Simulation summary

When CrMn₂I₆ (space group #12) (ε_biax = +1% in the (001) plane) is calculated with BEEF-vdW, the largest single-site spin moment (m_max) is 4.425 μ_B, the E(ε) − E(0) is 1.045 meV atom⁻¹ and the mean biaxial stress (tension positive) is 0.476 GPa.
We ran DFT-LDA on Rb₂MnCl₆ (space group #225) (FM configuration) and found that its largest single-site spin moment (m_max) is 2.692 μ_B.
We ran HSE06 hybrid DFT on SmAuO₂ (space group #166) and found that its largest single-site spin moment (m_max) is 5.019 μ_B.
When Mg₂MnTeO₆ (space group #1) (120° spiral spin structure) is calculated with optB86b-vdW+U, the largest single-site spin moment (m_max) is 4.612 μ_B.
We ran r²SCANh on LiLu₂FeO₆ (space group #148) (up-up-down spin configuration) and found that its largest single-site spin moment (m_max) is 2.554 μ_B and its total energy with respect to the ferromagnetically initialised state is -5.292 meV per Fe atom.
When Ir₇Ni (space group #225) is calculated with WC (remark: doubtful: the smearing may have much effect on the result), the largest single-site spin moment (m_max) is 0.737 μ_B.
We ran DFT (PBEsol) on CrO (space group #131) (-2.4% biaxial (001) strain at constant perpendicular cell length) and found that its largest single-site spin moment (m_max) is 2.918 μ_B, its E_MAE (easy axis > 0) is -0.085 meV atom⁻¹, its volumetric magnetocrystalline anisotropy Kmc (positive for easy axis, negative for easy plane) is -1.325 MJ/m³, its μ_orb of the most magnetic element is -0.013 μ_B, its E(ε) − E(0) is 10.63 meV atom⁻¹ and its mean biaxial stress (tension positive) is -6.374 GPa.
We ran DFT-LDA on FeIr2 (space group P-3m1) (spins up-up-down) and found that its largest single-site spin moment (m_max) is 2.053 μ_B.
We ran r2SCAN meta-GGA on Tl₄MnSnF₁₂ (space group #166) (P = 6 GPa) and found that its largest single-site spin moment (m_max) is 2.730 μ_B.
When MoAgCl6 (space group R-3) is calculated with HSE06 hybrid DFT (remark: doubtful: the run may have ended in a false, metastable or unconverged electronic or spin state), the largest single-site spin moment (m_max) is 1.030 μ_B.
Measurements on Ba2MnWO6 (Fm-3m) find an ordered moment of 4.5 μB (for Mn, give or take 0.1, at 2 K, by neutron diffraction, on a powder). We ran AK13 on Ba₂MnWO₆ (space group #139) (remark: not the ground state) and found that its largest single-site spin moment (m_max) is 4.582 μ_B.
We ran LAK on Ga₂CrTeO₈ (space group #65) and found that its largest single-site spin moment (m_max) is 2.171 μ_B.
When CaRuO₄ (space group #141) is calculated with SCAN, the largest single-site spin moment (m_max) is 0.000 μ_B.
We ran MS-PBEl on NaMnAsO4 (space group I-4) (spins parallel) and found that its largest single-site spin moment (m_max) is 4.465 μ_B.
We ran DFT (PBEsol) on VCrO₂ (space group #166) (up-up-down spin configuration) and found that its largest single-site spin moment (m_max) is 2.942 μ_B, its energy relative to the ferromagnetically initialized state is -211.7 meV per Cr atom, its electronic density of states near the Fermi level (within about 0.4 eV) is 0.751 states/eV per atom and its spin polarization around the Fermi energy is 4.99 %.
When TiV₂SnS₈ (space group #10) is calculated with HISS, the largest single-site spin moment (m_max) is 1.707 μ_B.